Compound; Space group; Case; experiment; Method; Result
YBi₂Mn₃O₁₁; No. 201; -; -; hybrid DFT (HSE06); "crystal density 7.65 g cm⁻³; decomposition energy ΔEd (compound minus competing phases) 60 meV atom⁻¹"
α-AlF3; R-3c; -; volume = 10.92 Å³/atom (diffraction); DFT (r2SCAN); V/N 10.7 Å^3/atom
TaMo₄; No. 87; -; -; DFT (r2SCAN); "modulus of rigidity (G) 118 GPa; modulus of elasticity 308 GPa"
MgTaON; No. 186; -; -; DFT (r2SCAN); bulk modulus 240 GPa
TiFeGe; No. 62; -; -; DFT (r2SCAN); formation energy -0.51 eV per atom
KLaCo3Ge3; P4/nmm; -; -; DFT-PBEsol; bulk modulus 28 GPa
Cs₂Rb₃Sr₂Ta₂O₈F₃; No. 5; -; -; hybrid DFT (HSE06); computed Eg^dir 5.08 eV
ordered InSe₀.₅S₀.₅; No. 156; -; -; r²SCAN+rVV10; formation energy -0.52 eV per atom
Zr₃Ru₁₂AlC₄; No. 65; -; -; DFT (r2SCAN); V/N 13.3 Å^3/atom
Zn7MnV16O48; C2/m; (001) surface; -; DFT (r2SCAN); VBM depth below vacuum 6.13 eV
cubic YHO; F-43m; -; -; an estimate of Ce³⁺'s light (r²SCAN+U ΔSCF and a learned potential's force constants, scaled to measurement); estimated photon energy of 5d → 4f emission from trivalent cerium 2.20 eV
(101̄1)-oriented ArXe₃₅ surface; No. 187; -; -; r²SCAN+rVV10; specific surface energy 0.07 J m-2
(101̄2)-oriented Nd₃CuSiS₇ surface; No. 173; -; -; DFT (r2SCAN); specific surface energy 0.78 J m-2
MgNiMnO4; Imma; -; -; r²SCAN+U; formation energy -2.05 eV per atom
BaCo₂Al₉; No. 191; -; -; DFT (r2SCAN); bulk modulus 90 GPa
LuIn₃O₆; No. 206; -; -; hybrid DFT (HSE06); computed band-gap energy 3.19 eV
(100)-oriented bilayer ruthenate Ca₃Ru₂O₇ surface; -; -; -; r²SCAN+rVV10; work function Φ 2.62 eV
SrPdO₃; No. 61; -; -; r²SCAN+rVV10; V/N 13.3 Å^3/atom
NaLiO; Pnma; -; -; DFT (r2SCAN); "modulus of rigidity (G) 45 GPa; modulus of elasticity 109 GPa"
TaNb₅C₆; No. 12; -; -; DFT (r2SCAN); bulk modulus 316 GPa
Ca₇MoO₇; No. 129; -; -; DFT (r2SCAN); V/N 14.0 Å^3/atom
Ti3Ga2N2; P-3m1; (0001) surface; -; DFT (r2SCAN); specific surface energy 0.74 J m-2
LiSc2Zr3Ni4CuPb2Sn3; I-4m2; -; -; r²SCAN+rVV10; computed band-gap energy 0.35 eV
Be₃AlN₃; No. 162; -; -; DFT (r2SCAN); net magnetic moment μ 0.00 Bohr magnetons per atom
Tb2Ni2Zn; Immm; -; -; DFT (r2SCAN); V/N 18.1 Å^3/atom
Li₂Ag₈Be₅Ge₄SiS₂₀; No. 82; -; -; a fit to the RPA's screening (on r²SCAN's bands); screening wave vector 1.27 Å⁻¹
Ba₁₃W₁₀O₃₉; No. 166; -; -; DFT (r2SCAN); V/N 13.9 Å^3/atom
(001)-oriented MgZnSnO₄ surface; No. 91; -; -; DFT (r2SCAN); VBM depth below vacuum 6.34 eV
TaNi₁₂Ge₃; No. 123; -; -; DFT (r2SCAN); formation energy -0.25 eV per atom
KBa7Fe3GeS16; Pm; -; -; r²SCAN+rVV10; "modulus of rigidity (G) 18 GPa; modulus of elasticity 47 GPa"
thortveitite-type Mg2As2O7; C2/m; -; -; DFT (r2SCAN); computed band-gap energy 4.31 eV
GeSClF; No. 33; -; -; hybrid DFT (HSE06); computed band-gap energy 4.88 eV